Calculated properties

formula	symmetry	system	lab value	functional	remark	result
ordered GaSe0.75S0.25	P3m1	(0001) in-plane biaxial strain of -1%	-	PBE+D3(BJ)	-	unit cell dimension a 3.701 Å; c 15.83 Å; D_calc 4.847 g/cm^3; mean nearest-neighbour distance 2.437 Å; minimum first-shell distance around S 2.383 Å; largest S–ligand distance in the first coordination shell 2.383 Å
Ti2FeRh5B2	P4/mbm	-	a = 9.083, c = 3.013 Å (298 K)	PBE	-	unit cell dimension a 9.056 Å; c 3.101 Å
Sb2S3	-	two-dimensional crystal	-	PBEsol	-	unit cell dimension a 3.808 Å; lattice constant b 10.74 Å; mean nearest-neighbour distance 2.510 Å; thickness d from the bottommost to the topmost atom 4.957 Å; minimum first-shell distance around Sb 2.436 Å; largest Sb–ligand distance in the first coordination shell 2.893 Å
Ba2Ti2Fe2As4O	I4/mmm	(001) in-plane biaxial strain of +3.6%	unstrained Ba2Ti2Fe2As4O (I4/mmm): a = 4.028, c = 27.344 Å (298 K, diffraction)	PBE	doubtful	unit cell dimension a 4.179 Å; c 26.00 Å; D_calc 5.835 g/cm^3; mean nearest-neighbour distance 2.549 Å; minimum first-shell distance around O 2.090 Å; largest O–ligand distance in the first coordination shell 2.090 Å
Tl2SbBi	P4/mmm	under uniaxial strain of +2% in the [001] direction	-	PBEsol	-	unit cell dimension a 4.705 Å; c 5.282 Å; D_calc 10.50 g/cm^3; mean nearest-neighbour distance 3.327 Å; minimum first-shell distance around Tl 3.327 Å; largest Tl–ligand distance in the first coordination shell 3.537 Å
ordered MoSe1.75Te0.25	Pm	-	-	PBE+D3(BJ)	-	unit cell dimension a 5.713 Å; lattice constant b 3.301 Å; c 12.87 Å; D_calc 7.279 g/cm^3; mean nearest-neighbour distance 2.541 Å; lattice parameter β (conventional cell) 90.02 degrees
NaMnGe2O6	C2/c	-	a = 9.859, b = 8.751, c = 5.572 Å (single crystal, 153 K, single-crystal X-ray diffraction, on the paper's own axes)	PBE+U	-	unit cell dimension a 10.02 Å; lattice constant b 8.857 Å; c 5.690 Å; lattice parameter β (conventional cell) 105.2 degrees
BiSb3Se2Te4	Imm2	pressure: 1.5 GPa	-	r2SCAN	-	unit cell dimension a 4.249 Å; lattice constant b 6.310 Å; c 22.08 Å; D_calc 6.971 g/cm^3; mean nearest-neighbour distance 2.993 Å; minimum first-shell distance around Se 2.944 Å
Ru5Cu2Al7	P4/mmm	(001) in-plane biaxial strain of +1.6%	-	r2SCAN	-	unit cell dimension a 3.070 Å; c 19.98 Å; D_calc 7.242 g/cm^3; mean nearest-neighbour distance 2.573 Å; minimum first-shell distance around Ru 2.524 Å; largest Ru–ligand distance in the first coordination shell 3.070 Å
ordered W0.75Mo0.25O3	P4mm	pressure: 8 GPa	-	PBEsol	-	unit cell dimension a 7.415 Å; c 3.869 Å; D_calc 6.552 g/cm^3; largest Mo–ligand distance in the first coordination shell 1.870 Å; (V − V0)/V0 -4.353 %
TiSiC2	P3m1	(0001) in-plane biaxial strain of +2%	-	LDA	-	unit cell dimension a 3.215 Å; c 15.58 Å; D_calc 3.572 g/cm^3; mean nearest-neighbour distance 1.928 Å; minimum first-shell distance around Ti 1.973 Å; largest Ti–ligand distance in the first coordination shell 2.050 Å
orthorhombic MgGeN2	-	-	a = 5.502, b = 6.625, c = 5.184 Å (293 K, powder XRD, on the paper's own axes), density 4.41 g/cm³ (X-ray density, X-ray powder diffraction)	PBEsol	-	unit cell dimension a 5.499 Å; lattice constant b 6.620 Å; c 5.174 Å; D_calc 4.407 g/cm^3; mean nearest-neighbour distance 1.913 Å; minimum first-shell distance around N 1.853 Å
Nb2W3	C2/m	-	-	PBEsol	-	unit cell dimension a 13.20 Å; lattice constant b 4.516 Å; c 2.760 Å; D_calc 15.03 g/cm^3; mean nearest-neighbour distance 2.730 Å; lattice parameter β (conventional cell) 98.02 degrees
Mg2Cr2Ta2O9	C2/c	-	-	PBE+U	-	unit cell dimension a 9.138 Å; lattice constant b 5.275 Å; c 14.58 Å; lattice parameter β (conventional cell) 93.90 degrees
rutile (TiO2)	-	under uniaxial strain of +1% in the [001] direction	unstrained TiO2 (rutile, P42/mnm): a = 4.594 Å, density 4260 kg/m³, or 4.26 g/cm³ (298 K)	PBEsol	-	unit cell dimension a 4.579 Å; c 2.972 Å; D_calc 4.257 g/cm^3; mean nearest-neighbour distance 1.952 Å; minimum first-shell distance around Ti 1.952 Å; largest Ti–ligand distance in the first coordination shell 1.972 Å
C40 VSi2	-	under uniaxial strain of -1.5% in the [11-20] direction	unstrained VSi2 (CrSi2 type, P6222): density 4.71 g/cm³ (X-ray density); unstrained VSi2 (hexagonal, P6222): a = 4.6, c = 6.4 Å	PBE	-	unit cell dimension a 4.557 Å; c 6.377 Å; D_calc 4.692 g/cm^3; mean nearest-neighbour distance 2.488 Å; minimum first-shell distance around V 2.503 Å; largest V–ligand distance in the first coordination shell 2.677 Å